Calculated properties

We ran PET-OMAD-S (machine-learned potential) on TaGa [Cmcm] and found that its wavenumber of the lowest-lying optical phonon at the Brillouin zone centre (negative if imaginary) is 75.46 cm⁻¹.
When Cs₂K₃NaH₄Cl₂ [C2, monoclinic] is calculated with r2SCAN meta-GGA, the mean distance d_avg of the 2 nearest atoms from the Cl site is 3.016 angstrom.
We ran HSE06 hybrid DFT on Cd5STe4 [I-4] (+3.38% shear strain between [001] and [110]) and found that its mean nearest-neighbor separation is 2.700 angstrom, its shortest center-to-vertex distance in the Te coordination polyhedron is 2.820 angstrom and its d_max from Te to its first coordination shell is 2.864 angstrom.
We ran HSE06 hybrid DFT on Co₂AlSi₂ [P3̄m1, trigonal] (+1.5% biaxial strain in the (10-10) plane) (remark: without LO-TO splitting) and found that its highest phonon wavenumber at q = 0 (without LO–TO splitting) is 418 cm⁻¹.
We ran PET-OMAD-S (machine-learned potential) on ordered Sc₀.₆₂₅In₀.₃₇₅N [Pmmm, orthorhombic] (remark: without LO-TO splitting) and found that its highest phonon wavenumber at q = 0 (without LO–TO splitting) is 606 cm⁻¹.
When NaO [Cmce, orthorhombic] is calculated with DFT (PBEsol) (remark: without LO-TO splitting), the highest phonon wavenumber at q = 0 (without LO–TO splitting) is 862 cm⁻¹. Measurements on NaO (P-62m) find a highest zone-centre phonon of 794 cm⁻¹ (powder, Raman).
When ordered NbAs₀.₅P₀.₅ [R3m, rhombohedral] is calculated with PBEsol+DMFT, the largest lasting magnetic moment of any d shell in the paramagnetic regime is 0.159 μ_B, the instantaneous d-shell moment (maximum over sites) is 1.742 μ_B and the quasiparticle mass enhancement is 1.114.
When Ir₂ZnGe [Fm3̄m, cubic] (on the lattice of Ni2ZnGe) is calculated with rev-vdW-DF2, the average DOS within approximately ±0.2 eV of the Fermi level is 0.362 states/eV per atom and the avg. Fermi velocity vF is 4.011 10⁵ m/s.
When CrNiSe2 [P-31m] is calculated with DFT (PBEsol) (remark: not the ground state), the bulk modulus is 98 GPa.
When FeRhF₆ [R3̄, rhombohedral] is calculated with HSE06 hybrid DFT, the volume per atom is 12.8 Å³ per atom.
We ran MACE-MPA-0 (machine-learned potential) on Ba2OS [R-3m] and found that its volume per atom is 27.3 Å³ per atom.
When ScAl₂ [P6/mmm, hexagonal] is calculated with PET-OMAD-S (machine-learned potential), the wavenumber of the lowest-lying optical phonon at the Brillouin zone centre (negative if imaginary) is 143.0 cm⁻¹.
We ran r2SCAN meta-GGA on Mo₂CuRh [P4/mmm, tetragonal] and found that its volume per atom is 14.0 Å³ per atom.
We ran PET-OMAD-S (machine-learned potential) on HfSiP2 [Pm] (remark: without LO-TO splitting) and found that its highest phonon wavenumber at q = 0 (without LO–TO splitting) is 503 cm⁻¹.
When CaAu₂In [P4/mmm, tetragonal] is calculated with HSE06 hybrid DFT, the volume per atom is 21.9 Å³ per atom.
When PNO₂H₆ [C2/m, monoclinic] is calculated with rVV10, the volume per atom is 8.8 Å³ per atom. Measurements on PNO2H6 (Cmme) find a volume of 8.51 Å³/atom (diffraction).
When ZrV₃ [Fm3̄m, cubic] is calculated with DFT (PBEsol), the bulk modulus is 155 GPa.
We ran BEEF-vdW on La₃YSc₂Se₃S₃ [Cm, monoclinic] (on the lattice of La3YLu2Se3S3) and found that its average DOS within approximately ±0.4 eV of the Fermi level is 0.600 states/eV per atom.
When Tl2O2ClI [Pmm2] is calculated with r2SCAN+D3(BJ) (remark: doubtful: the gap is so narrow that the bands may be crossed or inverted), the theoretical minimum direct band gap is 0.294 eV.
We ran DFT (PBEsol) on K2AgPO4 [I-42m] and found that its mh* (harmonic average over directions) is 1.752 m0.
We ran DFT-LDA on La2CuAu [R-3m] (on the lattice of La2PtAu) and found that its average DOS within approximately ±0.2 eV of the Fermi level is 1.767 states/eV per atom and its avg. Fermi velocity vF is 1.899 10⁵ m/s.
We ran mBEEF on K2Ba2AsP [P-4m2] and found that its volume per atom is 38.5 Å³ per atom.
We ran r2SCAN0 on Rb₃TeF [Pm3̄m, cubic] and found that its theoretical energy band gap is 4.02 eV.
We ran GLLB-SC on Zr2Pt2PbSi [R3m] and found that its theoretical energy band gap is 1.14 eV.